First-principles data

Compound & Space group & System & Method & Result & lab value \\
\hline
orthorhombic NbZr$_3$O$_8$ & Pmm2 & - & PBE & formation enthalpy -3.11 eV atom⁻¹ & - \\
BAl7N8 & P3m1 & - & PBEsol & calculated lowest direct band-gap energy E$_{dir}$ 3.886 eV & - \\
KHgSb & P63/mmc & -3% uniaxial strain along [1-100] & PBE & calculated bandgap energy 0.00 eV & KHgSb (P63/mmc): band gap = 0.2 eV (roughly, an indirect gap, at 10 K, by angle-resolved photoemission, on a single crystal) \\
Si2GeO6 & C2 & - & r²SCAN & calculated lowest direct band-gap energy E$_{dir}$ 5.442 eV & - \\
tetragonal HfGeSi$_2$O$_8$ & I-4m2 & - & LAK & formation enthalpy -2.76 eV atom⁻¹ & - \\
tetragonal dipotassium tetrabromopalladate & P4/mmm & - & PBEsol & theoretical density 3.610 g/cc; mean distance to the closest neighbouring atom 2.702 Å; a-axis length 7.345 Å; lattice parameter c 4.299 Å; mean distance between the Br site and its first-shell neighbors 2.433 Å & density = 3.559 g/cm³, a = 7.409, c = 4.309 Å (X-ray diffraction) \\
Mg5S4Se & R3m & - & PBE0+D3(BJ) & calculated bandgap energy 4.31 eV & - \\
monoclinic CuIn$_2$Sn$_2$ & C2/c & biaxially strained by +1% in the (100) plane & SevenNet-l3i5 (machine-learned potential) & atomic volume 24.5 A^3/atom & - \\